Computed values

According to DFT (PBEsol), Cr$_6$MgP$_4$ (space group P$\bar{6}$m2) has a lattice constant a of 7.073 Å and a lattice constant c of 3.052 Å.
At the DFT (PBEsol) level, the AgAu$_2$Zn (11$\bar{2}$0) surface (space group R$\bar{3}$m) (13.1 Å thick layer) shows a density of states within about 0.2 eV of the Fermi level of 0.272 states/eV per atom.
At the MS-B86bl level, Pb incorporated on the In sublattice in InNi$_4$Pd (space group F$\bar{4}$3m) (sublattice concentration 1/4) shows a density of states within about 0.4 eV of the Fermi level of 1.088 states/eV per atom.
According to rev-vdW-DF2, an isolated sheet of Nb$_2$PdS$_6$ (space group C2/m) (2-layer) has a calculated band gap of 0.00 eV.
According to hybrid DFT (HSE06), a sheet of Mo2STe3 (space group C2/m) (1 layer) (remark: doubtful) has an electron affinity of 4.06 eV.
According to PET-OMAD-S (machine-learned potential), Sn incorporated on the Se sublattice (site 1 of 4) in 4Hc-Se$_2$Ta (sublattice concentration 1/24) (remark: doubtful: it includes the strain energy of another functional's geometry) has a substitution energy of 2.02 eV.
According to DFT (r2SCAN), a neutral Ta vacancy (next to 4 Nb and 4 Ta) in Ta4Nb3 (space group R-3m) (28-atom cell) has a mean outward shift of the defect site's first shell of neighbours of -0.152 Å and a largest shift of a host atom of 0.194 Å.
According to DFT-LDA, the (010) surface of CaYO4 (space group Cm) (3.7 Å film) has a calculated band gap of 0.00 eV.
At the hybrid DFT (HSE06) level, FeLaO$_3$ (space group Imma) shows a largest spin moment on one atom of 4.187 μB. In the lab, FeLaO3 (orthorhombic perovskite, Pnma) shows an ordered moment of 4.6 μB (for Fe).
At the hybrid DFT (HSE06) level, the MgTe$_4$Y$_2$ (010) surface (space group C2/m) (4.3 Å thick layer) shows a mean distance to the nearest neighbour of 2.874 Å, a distance between the film's outermost nuclei of 3.047 Å and a shortest distance between two atoms of 2.842 Å.
At the HSE06+D3(BJ) level, ZrOTe (space group P4/nmm) shows a calculated widest gap near the Fermi level of 1.332 eV and a calculated gap between filled and empty levels of 1.332 eV.
At the DFT (r2SCAN) level, the (001) surface of Au2GeBi2 (space group P-1) (9.0 Å film) (remark: doubtful) shows a work function of 4.01 eV.
According to DFT (r2SCAN), Sn incorporated on the Sb sublattice (4-fold site) in Ru$_9$Sb$_8$Zn$_7$ (space group Fm$\bar{3}$m) (sublattice concentration 1/8) has a lattice constant a of 11.91 Å, a mean distance from the doped site to its 4 nearest neighbours of 2.655 Å and a change in volume per atom of 0.261 %.
According to DFT (PBEsol), ordered OsSi$_{0.75}$Ge$_{0.25}$ (space group R3) has a mean electron effective mass of 1.49 m_e.
At the r2SCAN+rVV10 level, N incorporated on the O sublattice (site 4 of 8) in CdGeO$_4$Zn (space group Cm) (12.5% N doping) shows a net spin moment of the cell of 1 μB and a largest spin moment on one atom of 0.561 μB.
At the DFT (PBEsol) level, Co$_3$GaTi$_2$ (space group P$\bar{3}$m1) shows a formation energy of -0.51 eV/atom.